Simulation summary

ZrVS2Se2 (P-3m1) by PBE+D3(BJ) -> density of states within about 0.2 eV of the Fermi energy 0.422 states/eV per atom, DOS spin polarization near E_F 63.22 %, maximum atom-resolved spin moment 1.192 Bohr magnetons
antiperovskite Cr₃PtN by PBEsol -> density of states within about 0.2 eV of the Fermi energy 1.362 states/eV per atom, DOS spin polarization near E_F 5.59 %, maximum atom-resolved spin moment 0.328 Bohr magnetons
ZrNb2MoN4 (P3m1) by r2SCAN -> density of states within about 0.2 eV of the Fermi energy 0.308 states/eV per atom
Si₂VMo₂N₅ (R3m, #160), [0001] axis strained uniaxially by +1.5% by PBE -> density of states within about 0.2 eV of the Fermi energy 0.412 states/eV per atom
BaSrNb₂O₆ (P4/mmm, #123), at 20 GPa by WC -> density of states within about 0.2 eV of the Fermi energy 0.228 states/eV per atom
L12-ordered Fe₃Pt, at 6 GPa by PBE -> density of states within about 0.2 eV of the Fermi energy 1.078 states/eV per atom, DOS spin polarization near E_F -53.03 %, maximum atom-resolved spin moment 2.653 Bohr magnetons; vs experimental value: Fe3Pt (ordered fcc, Pm-3m) at ambient pressure: ordered moment 2.7 μB (for Fe)
ordered PtGe₀.₅Si₀.₅ (Pmn2₁, #31) by r2SCAN -> density of states within about 0.2 eV of the Fermi energy 0.229 states/eV per atom
TeMoO₆ (P4/mmm, #123) by PBE (remark: doubtful) -> density of states within about 0.2 eV of the Fermi energy 0.138 states/eV per atom
BiFeO₃ (R3c, #161) by WC (remark: not the ground state) -> density of states within about 0.2 eV of the Fermi energy 0.579 states/eV per atom, DOS spin polarization near E_F -57.94 %, maximum atom-resolved spin moment 2.708 Bohr magnetons; vs experimental value: ordered moment 3.9 μB (for Fe, give or take 0.2, including the spin that spreads onto neighbouring oxygen, at 5 K, by inelastic neutron scattering, on a single crystal)
PbCdSTe (P4/mmm) by PBEsol -> density of states within about 0.2 eV of the Fermi energy 0.147 states/eV per atom
AuNiPdSn (P3m1, #156), under biaxial strain of -1.2% in the (112̄0) plane by PBEsol -> density of states within about 0.2 eV of the Fermi energy 0.505 states/eV per atom, avg. Fermi velocity v_F 4.792 10⁵ m/s, ΔE vs. the undeformed cell 1.472 meV atom⁻¹, mean in-plane normal stress in the tension-positive convention -1.150 GPa
Li₂IrGa (F4̄3m, #216) by PBEsol -> density of states within about 0.2 eV of the Fermi energy 0.290 states/eV per atom, avg. Fermi velocity v_F 8.299 10⁵ m/s
ZrNbCSi (R3m) by rSCAN -> density of states within about 0.2 eV of the Fermi energy 0.688 states/eV per atom, avg. Fermi velocity v_F 3.500 10⁵ m/s
rock-salt ZrC (Fm3̄m, #225) by PBEsol -> density of states within about 0.2 eV of the Fermi energy 0.153 states/eV per atom, avg. Fermi velocity v_F 5.603 10⁵ m/s
Nd2AlGaO6 (R-3), -1.5% biaxial strain in the (0001) plane by PW91 -> density of states within about 0.2 eV of the Fermi energy 1.413 states/eV per atom, DOS spin polarization near E_F 100 %, maximum atom-resolved spin moment 2.979 Bohr magnetons
Ti₃SeS₂ (P6̄m2, #187), [0001] axis strained uniaxially by +0.5% by rSCAN (remark: doubtful) -> density of states within about 0.2 eV of the Fermi energy 0.185 states/eV per atom
Ti3MoSi3Ge (Pmm2), -1.2% biaxial strain in the (001) plane by PBEsol -> density of states within about 0.2 eV of the Fermi energy 0.626 states/eV per atom, ΔE vs. the undeformed cell 2.501 meV atom⁻¹, mean in-plane normal stress in the tension-positive convention -1.870 GPa
Mg₂Ni₃P (R3̄m, #166), uniaxial [0001] strain of +1.5%, laterally clamped by PBEsol -> density of states within about 0.2 eV of the Fermi energy 0.505 states/eV per atom, ΔE vs. the undeformed cell 2.728 meV atom⁻¹, uniaxial stress (tension positive) 4.493 GPa
NbMo2 (P-3m1), +3.6% biaxial strain in the (0001) plane by PBEsol+SOC -> density of states within about 0.2 eV of the Fermi energy 0.586 states/eV per atom, avg. Fermi velocity v_F 7.053 10⁵ m/s
L12 Fe3Ga (Pm-3m), +3% uniaxial strain along [001] by r2SCAN -> density of states within about 0.2 eV of the Fermi energy 0.371 states/eV per atom, avg. Fermi velocity v_F 3.449 10⁵ m/s, DOS spin polarization near E_F -46.60 %, maximum atom-resolved spin moment 2.544 Bohr magnetons; vs experimental value: unstrained Fe3Ga (Fm-3m): ordered moment 1.5 μB (for Fe, 298 K, site A)
Ta₄MoWCo₂ (P4/mmm, #123), under biaxial strain of +0.75% in the (110) plane by PBE -> density of states within about 0.2 eV of the Fermi energy 0.614 states/eV per atom, DOS spin polarization near E_F 51.06 %, maximum atom-resolved spin moment 1.098 Bohr magnetons, ΔE vs. the undeformed cell 1.907 meV atom⁻¹, mean in-plane normal stress in the tension-positive convention 2.708 GPa
Fe₂CoPt₂Ru₃ (Pmm2, #25), same cell size and shape as Fe₂CoPt₂Ni₃ by PBE -> density of states within about 0.2 eV of the Fermi energy 1.188 states/eV per atom, DOS spin polarization near E_F 3.43 %, maximum atom-resolved spin moment 2.486 Bohr magnetons
L12 Ag₃In by AM05 (remark: doubtful) -> density of states within about 0.2 eV of the Fermi energy 0.297 states/eV per atom
L21 Ni₂MnSi by PBEsol -> density of states within about 0.2 eV of the Fermi energy 0.686 states/eV per atom, avg. Fermi velocity v_F 3.872 10⁵ m/s, DOS spin polarization near E_F -30.21 %, maximum atom-resolved spin moment 3.200 Bohr magnetons
CuAuSn (I4/mmm, #139) by PBE -> density of states within about 0.2 eV of the Fermi energy 0.320 states/eV per atom, isotropically averaged Drude plasma energy 7.052 eV, ab-plane unscreened plasma frequency 7.566 eV, c-axis Drude plasma frequency 5.892 eV, orientationally averaged ρλ figure of merit 10.88 10⁻¹⁶ Ω m², basal-plane ρλ 9.565 10⁻¹⁶ Ω m²
ordered Ti₁.₅Zr₁.₅C₂ (P3m1, #156) by PBE -> density of states within about 0.2 eV of the Fermi energy 0.263 states/eV per atom
AgLiSe (P4/mmm, #123), same cell size and shape as InLiSe by PBE -> density of states within about 0.2 eV of the Fermi energy 0.346 states/eV per atom, avg. Fermi velocity v_F 5.036 10⁵ m/s
CrNbS₄ (P6̄m2, #187), at 4 GPa by rVV10 (remark: doubtful) -> density of states within about 0.2 eV of the Fermi energy 0.483 states/eV per atom
W2MoCrN4 (P3m1), -1% biaxial strain in the (10-10) plane by PBE (remark: doubtful) -> density of states within about 0.2 eV of the Fermi energy 0.467 states/eV per atom, ΔE vs. the undeformed cell 4.871 meV atom⁻¹, mean in-plane normal stress in the tension-positive convention -7.747 GPa
CoB (Pnma, #62), at 20 GPa by SCAN (remark: doubtful) -> density of states within about 0.2 eV of the Fermi energy 0.132 states/eV per atom
TiAl (P6̄m2, #187), at 8 GPa by PBE -> density of states within about 0.2 eV of the Fermi energy 1.161 states/eV per atom, avg. Fermi velocity v_F 3.088 10⁵ m/s
FeCoPt₂ (Cmmm, #65) by rSCAN -> density of states within about 0.2 eV of the Fermi energy 0.639 states/eV per atom, avg. Fermi velocity v_F 4.439 10⁵ m/s, DOS spin polarization near E_F -56.07 %, maximum atom-resolved spin moment 3.304 Bohr magnetons